Simulation summary

Sb₂SeTe₂, isolated sheet, +3% uniaxial strain along a shortest lattice vector, other dimensions held by DFT (PBEsol) -> electron affinity 4.6 eV
wurtzite silicon carbide, +1.5% biaxial strain in the (0001) plane by PBE+D3(BJ) (remark: without LO-TO splitting) -> highest zone-center phonon 830 cm-1 [experiment: unstrained SiC (3C (zinc blende), F-43m): highest zone-centre phonon 797.5 cm⁻¹ (292 K, FTIR reflectance)]
double perovskite strontium nickel molybdate (I4/m, No. 87), +2% uniaxial strain along [100] by r2SCAN meta-GGA -> volume 12 Å³/atom [experiment: unstrained Sr2NiMoO6 (I4/m): volume 12.16 Å³/atom (diffraction)]
orthorhombic Cd₂ZnTe₃ (Cmc2₁, No. 36), +2% biaxial strain in the (010) plane by DFT (PBEsol) -> hole mass (harmonic mean over directions) 0.168 m_e, energy relative to the unstrained cell 5.151 meV/atom, mean in-plane stress, positive in tension 1.369 GPa
rhombohedral ordered GaP₀.₂As₀.₈ (R3m, No. 160), +1.5% biaxial strain in the (0001) plane by r2SCAN meta-GGA -> hole mass (harmonic mean over directions) 0.137 m_e
In2Al2As3Bi (R3m) by SevenNet-0 (machine-learned potential) -> shear modulus (Hill average) 15.73 GPa, Young's modulus (Hill average) 42.43 GPa, elastic constant C11 66.22 GPa, elastic constant C12 33.35 GPa, elastic constant C13 36.54 GPa, elastic constant C33 76.92 GPa
tetragonal Fe₆PdNi (P4/mmm, No. 123) by PET-OMat-S (machine-learned potential) (remark: doubtful: it relaxed to a cell whose proportions differ from the given one's by over 8%) -> formation energy 0.1 eV/atom
tetragonal CoNiIn₂ (P4/mmm, No. 123), -0.8% biaxial strain in the (001) plane by DFT (PBEsol) -> calculated band gap 0.0 eV
trigonal ordered Zr₀.₅Ti₀.₅As (P3m1, No. 156), P3m1 order with 32% unlike pairs by BLYP -> calculated band gap 0.0 eV
rhombohedral LaLuAl₂O₆ (R32, No. 155) by DFT (PBE) -> formation energy -3.2 eV/atom
rhombohedral ordered Cd₀.₅Zn₀.₅Te (R3m, No. 160) by RPBE (remark: doubtful: it includes the strain energy of another functional's geometry) -> formation energy -0.5 eV/atom
tetragonal BaMnSb₂ (I4/mmm, No. 139), +1.2% biaxial strain in the (001) plane by DFT (PBE) (remark: not the ground state) -> volume 31 Å³/atom [experiment: unstrained BaMnSb2 (I4/mmm): volume 31.22 Å³/atom (diffraction)]
triclinic AuIn₂Sb₂ (P1̄, No. 2), +1.5% biaxial strain in the (001) plane, other dimensions held by DFT (PBEsol) -> mean distance to the nearest neighbour 2.870 Å, shortest distance from In to its first shell of neighbours 2.883 Å, longest distance from In to its first shell of neighbours 3.701 Å
monoclinic ordered CdS₀.₄Se₀.₆ (C2/m, No. 12), +2.25% shear strain between [100] and [010] by r2SCAN meta-GGA -> mean distance to the nearest neighbour 2.735 Å, shortest distance from S to its first shell of neighbours 2.697 Å, longest distance from S to its first shell of neighbours 2.842 Å
HfVO4 (R-3m) by MACE-MPA-0 (machine-learned potential) -> elastic constant C44 140.3 GPa, Poisson's ratio (Hill average) 0.346, longitudinal speed of sound in a polycrystal 6.863 km/s, transverse speed of sound in a polycrystal 3.330 km/s, elastic Debye temperature 515.6 K
orthorhombic manganese tetraboride (MnB₄) (Pnnm, No. 58), spins ferromagnetic by DFT-LDA -> magnetic moment 0.1 μB/atom